Calculated properties

- Sc3Cu3SiGe2 [P31m]: DFT (r2SCAN) lattice constant a 6.473 Å, lattice constant c 3.929 Å
- Cd4ZnSeTe4 [R3m], (11-20) surface, 6.7 Å film: hybrid DFT (HSE06) calculated smallest direct gap 2.278 eV
- InAl3Te4 [P63mc], Ga substituting for Al (site 2 of 3), 1 in 18: PBE0-1/3 calculated widest gap near the Fermi level 2.403 eV, calculated gap between filled and empty levels 2.403 eV
- monoclinic Mn₂GeBr₆ [C2/m, no. 12], Fe incorporated on the Mn sublattice (Fe_{Mn}), 1-in-8 replacement: r²SCAN+rVV10 calculated widest gap near the Fermi level 1.250 eV, calculated gap between filled and empty levels 1.250 eV
- orthorhombic SrZn₂Al₅ [Immm, no. 71], Cd incorporated on the Al sublattice (Cd_{Al}) (7-fold site), 1-in-20 replacement: MACE-MPA-0 (machine-learned potential) substitution energy 0.10 eV
- orthorhombic Ti₃Ge [Cmcm, no. 63]: DFT-LDA elastic Debye temperature 427.7 K
- orthorhombic TaRu₃Co₂Al₄ [Amm2, no. 38], (010) face, 8.4 Å thick: hybrid DFT (HSE06) (remark: doubtful: it includes the strain energy of another functional's geometry) surface energy 2.30 J/m2
- monoclinic GaAl₂Sb₃ [P2, no. 3], Sn incorporated on the Al sublattice (Sn_{Al}) (site 1 of 3), 1-in-8 replacement: PBEsol+D3 calculated widest gap near the Fermi level 0.433 eV, calculated gap between filled and empty levels 0.000 eV
- cubic Mo₁₅Co [Pm3̄m, no. 221], neutral Mo vacancy (V_{Mo}) (site 2 of 4), simulation box of 32 atoms: DFT (PBEsol) (remark: doubtful) net spin moment of the cell 3.004 μB
- orthorhombic ordered Cd₀.₄Zn₀.₆S₀.₄Se₀.₆ [Imm2, no. 44], (100) face, 8.0 Å thick: DFT-LDA electron affinity 4.26 eV
- monoclinic CaTi₂WO₈ [C2/m, no. 12], (100) face, 10.5 Å thick: HISS calculated smallest direct gap 4.018 eV
- monoclinic ZrPt₂Se₅Te [Cm, no. 8], 2D slab, 2-layer slab: r²SCAN+D3(BJ) calculated smallest direct gap 0.833 eV
- rhombohedral CoPt [R3m, no. 160], (112̄0) face, 4.0 Å thick: DFT (r2SCAN) mean distance to the nearest neighbour 2.447 Å, distance between the film's outermost nuclei 2.652 Å, shortest distance between two atoms 2.153 Å
- monoclinic SO₃ (sulfur trioxide) [P2₁/c, no. 14], vanadium incorporated on the S sublattice, 1-in-8 replacement: r²SCAN+rVV10 net spin moment of the cell 1 μB, largest spin moment on one atom 0.703 μB
- orthorhombic YHfCu₁₀ [Pmmm, no. 47], neutral Hf-on-Cu antisite defect (Hf_{Cu}) (site 3 of 5), simulation box of 24 atoms: DFT (r2SCAN) mean outward shift of the defect site's first shell of neighbours 0.077 Å, largest shift of a host atom 0.212 Å
- MgSc₃In₂, thin film exposing the (110) face, approx. thickness 8 Å, Al instead of the outermost In: DFT-LDA density of states within about 0.2 eV of the Fermi level 1.327 states/eV per atom
- L12 CrPt₃ [Pm3̄m, no. 221], Bi incorporated on the Pt sublattice (Bi_{Pt}), 1-in-24 replacement: DFT (r2SCAN) (remark: doubtful) net spin moment of the cell 25.83 μB
- tetragonal Ga₄GeSb₂Te [I4̄2m, no. 121], (100) face, 12.1 Å thick: hybrid DFT (HSE06) calculated band gap 0.88 eV
- MgCdTe2 [R3m], (11-20) surface, 11.4 Å film: HSE12 calculated band gap 2.83 eV
- cubic SrAuBi [F4̄3m, no. 216]: TM volume 29.6 Å³/atom [experiment: SrAuBi (P63/mmc): volume = 28.80 Å³/atom (diffraction)]
- monoclinic NbWS₂Te₂ [Cm, no. 8], 2D slab, 1-layer: DFT-LDA calculated band gap 0.00 eV
- monoclinic Y₅TeSe₅ [C2/m, no. 12], (100) face, 12.2 Å thick: hybrid DFT (HSE06) (remark: doubtful: the run may have ended in a false, metastable or unconverged electronic or spin state) density of states within about 0.2 eV of the Fermi level 0.246 states/eV per atom
- trigonal HfZrCN [P3m1, no. 156], Mo incorporated on the Hf sublattice (Mo_{Hf}) (next to 6 C), 1-in-8 replacement: DFT (PBEsol) density of states within about 0.4 eV of the Fermi level 0.283 states/eV per atom
- monoclinic Li₂PtO₃ (lithium platinate) [C2/m, no. 12], (010) face, 9.0 Å thick: hybrid DFT (HSE06) electron affinity 5.26 eV
- rhombohedral LaYBi₂ [R3̄m, no. 166]: hybrid DFT (HSE06) density of states within about 0.4 eV of the Fermi level 0.107 states/eV per atom
- cubic MgAg₂Cu [Fm3̄m, no. 225], (110) face, 11.1 Å thick: hybrid DFT (HSE06) calculated band gap 0.00 eV
- cubic Cs₂NaWF₆ [Fm3̄m, no. 225], neutral native Na interstitial (Naᵢ), simulation box of 30 atoms: rev-vdW-DF2 (remark: doubtful: the average over energy may be far from the value at the Fermi level itself, and can even change the other way) density of states within about 0.4 eV of the Fermi level 0.778 states/eV per atom
- fergusonite dysprosium niobate: optPBE-vdW largest spin moment on one atom 4.840 μB
- Hg2SeTe [I-42d], S substituting for Te, 1 in 8: hybrid DFT (HSE06) (remark: doubtful: it includes the strain energy of another functional's geometry) substitution energy 0.26 eV
- tetragonal RbSrCl₂Br [P4/mbm, no. 127]: hybrid DFT (HSE06) lattice constant a 7.727 Å, lattice constant c 6.039 Å, density 2.983 g/cm³, mean distance to the nearest neighbour 3.033 Å, shortest distance between two atoms 2.866 Å
- trigonal CrWCN [P3m1, no. 156], (112̄0) face, 4.2 Å thick: PBEsol+SOC magnetic moment 0.09 μB/atom
- CoIrF6 [R-3], neutral Co-on-Ir antisite, 32-atom cell: DFT (r2SCAN) mean outward shift of the defect site's first shell of neighbours 0.005 Å, largest shift of a host atom 0.185 Å